{"compound": "GeSc2Te4", "space_group": "I-4m2", "method": "r²SCAN", "cell volume per atom [A^3/atom]": 29.2}
{"compound": "GeSi3", "space_group": "P-4m2", "system": "+1.5% biaxial strain in the (100) plane", "method": "Tersoff (force field)", "cell volume per atom [A^3/atom]": 21.1}
{"compound": "Mn2Ir4HgGe", "space_group": "R-3m", "system": "+1.5% biaxial strain in the (0001) plane", "method": "PET-OMat-S (machine-learned potential)", "cell volume per atom [A^3/atom]": 15.2}
{"compound": "cubic B4AsN3", "space_group": "P-43m, no. 215", "method": "LDA", "cell volume per atom [A^3/atom]": 7.5}
{"compound": "CaC6", "space_group": "Pm-3m", "method": "MACE-MPA-0 (machine-learned potential)", "cell volume per atom [A^3/atom]": 7.2}
{"compound": "rhombohedral LiBSe2", "space_group": "R3m, no. 160", "method": "r²SCAN", "cell volume per atom [A^3/atom]": 18.2}
{"compound": "rhombohedral BiIn3O6", "space_group": "R3, no. 146", "system": "[11-20] axis strained uniaxially by +2%", "method": "GGA-PBE", "cell volume per atom [A^3/atom]": 14.2}
{"compound": "monoclinic SnGeSi4N8", "space_group": "Pm, no. 6", "system": "+1.5% equibiaxial strain in (001)", "method": "GGA-PBE", "cell volume per atom [A^3/atom]": 12.1}
{"compound": "TiHf2O6", "space_group": "C222", "method": "GGA-PBEsol", "cell volume per atom [A^3/atom]": 22.7}
{"compound": "tetragonal Mg2SnPBr3", "space_group": "P4/mmm, no. 123", "method": "PET-OMAD-S (machine-learned potential)", "cell volume per atom [A^3/atom]": 24.9}
{"compound": "tetragonal NbAs", "space_group": "I41md, no. 109", "method": "optB86b-vdW", "cell volume per atom [A^3/atom]": 17.7, "experiment": "volume = 17.39 Å³/atom (diffraction)"}
{"compound": "monoclinic InGaAl2N4", "space_group": "Cm, no. 8", "system": "[001] axis strained uniaxially by +4.5%", "method": "PET-MAD-S 1.6 (machine-learned potential)", "cell volume per atom [A^3/atom]": 12.1}
{"compound": "monoclinic BaCaMg4P4", "space_group": "P2/m, no. 10", "method": "GGA-PBEsol", "cell volume per atom [A^3/atom]": 23.0}
{"compound": "rhombohedral Co3NiSb6As6", "space_group": "R-3, no. 148", "method": "GGA-PBE", "cell volume per atom [A^3/atom]": 20.8}
{"compound": "CdCl2-type NiCl2", "space_group": "R-3m", "system": "-3% biaxial strain in the (0001) plane", "method": "vdW-DF-C09", "cell volume per atom [A^3/atom]": 18.0, "experiment": "unstrained NiCl2 (R-3m): volume = 20.31 Å³/atom (diffraction)"}
{"compound": "cubic NiAs2", "space_group": "Fm-3m, no. 225", "system": "[110] axis strained uniaxially by +1%", "method": "GGA-PBEsol", "cell volume per atom [A^3/atom]": 16.1, "experiment": "unstrained NiAs2 (Pnnm): volume = 16.29 Å³/atom (diffraction)"}